DFT results

InAlPSb (space group R3m), +2% biaxial strain in the (0001) plane, other dimensions held
functional: DFT-LDA
lowest optical phonon at the zone centre (negative if imaginary): 53.83 cm⁻¹

Sb2AsPO8, sheet
functional: DFT-LDA
remark: doubtful
ionization energy: 6.86 eV

HfMoZrTiO8 (space group P2, #3)
functional: HSE06 hybrid DFT
largest spin moment on one atom: 1.655 μB

FeCoPtNi (space group Pmmm, #47)
functional: revPBE
magnetic moment: 1.40 μB per atom
measured: Fe0.25Co0.25Ni0.25Pt0.25 (alloy, Fm-3m): saturation moment per atom = 1.456 μB (50 K, isothermal magnetization curve)

CuAuO2 (space group P-3m1)
functional: MACE-MPA-0 (machine-learned potential)
formation energy: -0.17 eV per atom

monoclinic NaOH, ε_[001] = -0.8%, uniaxial
functional: DFT (PBE)
longest distance from O to its first shell of neighbours: 0.973 Å

TaVO5 (space group I4mm), at 4 GPa
functional: rev-vdW-DF2
volume: 16.5 Å³ per atom
measured: TaVO5 (Pnma) at ambient pressure: volume = 16.19 Å³/atom (diffraction)

SmPd2Ga2 (space group I4/mmm, #139), ε_[100] = -0.8%, uniaxial
functional: DFT (PBE)
volume: 19.6 Å³ per atom
measured: unstrained SmPd2Ga2 (I4/mmm): volume = 18.52 Å³/atom (298 K, diffraction)

MgCo3O4 (space group Amm2)
functional: DFT (PBEsol)
remark: not the ground state
magnetic moment: 1.11 μB per atom

ScGa3O6 (space group Cm, #8)
functional: MACE-MPA-0 (machine-learned potential)
volume: 11.6 Å³ per atom

Ta (space group Fm-3m)
functional: DFT (PBE)
remark: doubtful: the cell is unstable against strain in DFT
elastic constant C11: 108.5 GPa
elastic constant C12: 231.2 GPa
elastic constant C44: 59.13 GPa

KBiF6 (space group P4_2/mcm, #132), under an applied pressure of 4 GPa
functional: HSE06@PBE
calculated band gap: 5.28 eV

HgZnS2 (space group P63mc)
functional: PET-MAD-S 1.6 (machine-learned potential)
elastic constant C44: 18.18 GPa
Poisson's ratio (Hill average): 0.354
longitudinal speed of sound in a polycrystal: 3.856 km/s
transverse speed of sound in a polycrystal: 1.832 km/s
elastic Debye temperature: 216.8 K

RhCu3 (space group Cmmm, #65), under biaxial strain of -1.5% in the (001) plane
functional: DFT-LDA
density of states within about 0.2 eV of the Fermi level: 0.699 states/eV per atom
mean Fermi velocity: 3.979 10⁵ m/s

wurtzite CdS (space group P63mc)
functional: DFT (PBEsol)
volume: 25.1 Å³ per atom
measured: volume = 25.12 Å³/atom (diffraction)

PbBr4 (space group P-43m, #215)
functional: HSE06@PBE
calculated smallest direct gap: 1.478 eV

InGa2Al2Sb5 (space group R3m), +2% biaxial strain in the (0001) plane, other dimensions held
functional: PET-MAD-S 1.6 (machine-learned potential)
energy relative to the unstrained cell: 8.523 meV/atom
mean in-plane stress, positive in tension: 2.161 GPa

MoSeTe (space group P-6m2, #187), [11-20], [0001] shear strain component = +3%
functional: r2SCAN+rVV10
lowest optical phonon at the zone centre (negative if imaginary): 22.17 cm⁻¹

W7Co (space group Im-3m)
functional: MACE-MPA-0 (machine-learned potential)
remark: without LO-TO splitting
highest zone-center phonon: 184 cm⁻¹

C40 WSi2, under biaxial strain of +2.4% in the (0001) plane
functional: SevenNet-l3i5 (machine-learned potential)
volume: 14.0 Å³ per atom
measured: unstrained WSi2 (I4/mmm): volume = 13.48 Å³/atom (diffraction)

In3AsSb2 (space group I-4m2, #119)
functional: PBE0
remark: doubtful: the run may have ended in a false, metastable or unconverged electronic or spin state
calculated band gap: 0.33 eV

MgSi (space group Cmcm, #63)
functional: revTPSS
density of states within about 0.2 eV of the Fermi level: 0.360 states/eV per atom
mean Fermi velocity: 7.278 10⁵ m/s

SrHg (space group Pm-3m, #221)
functional: PBEsol+D3(BJ)
density of states within about 0.2 eV of the Fermi level: 0.585 states/eV per atom
mean Fermi velocity: 6.625 10⁵ m/s

CuGa5S8 (space group P-42m, #111), lattice parameters set to CuGa5Se8 values
functional: DFT-LDA
calculated smallest direct gap: 0.561 eV

ZnSn3O4 (space group I4mm, #107)
functional: r2SCAN+D3(BJ)
volume: 16.7 Å³ per atom

CdCl2-type NiCl2 (space group R-3m), +2% biaxial strain in the (0001) plane
functional: DFT-LDA
largest spin moment on one atom: 1.396 μB
energy relative to the unstrained cell: 5.802 meV/atom
mean in-plane stress, positive in tension: 2.665 GPa
measured: unstrained NiCl2 (R-3m): ordered moment = 2.11 μB (for Ni)

SiGe (space group Ama2), -1% uniaxial strain along [010]
functional: DFT (PBEsol)
calculated smallest direct gap: 0.283 eV

TiCo2Ta (space group P4/mmm, #123)
functional: EAM (force field)
remark: not the ground state; without LO-TO splitting
highest zone-center phonon: 296 cm⁻¹

ordered Mg0.75Zn0.25O (space group P4/mmm, #123)
functional: PBEsol0
calculated band gap: 5.17 eV

PdPt3Te4 (space group Cm), +2% biaxial strain in the (010) plane, other dimensions held
functional: PBE+D3(BJ)
mean distance to the nearest neighbour: 2.618 Å
shortest distance from Pd to its first shell of neighbours: 2.630 Å
longest distance from Pd to its first shell of neighbours: 2.739 Å

Sb2SeTe2, ultrathin sheet
functional: DFT (PBEsol)
remark: doubtful
ionization energy: 4.94 eV

cubic LaAlO3 (space group Pm-3m, #221), ε_biax = +4.5% in the (111) plane, all other strains zero
functional: PET-MAD-S 1.6 (machine-learned potential)
lowest optical phonon at the zone centre (negative if imaginary): 47.09 cm⁻¹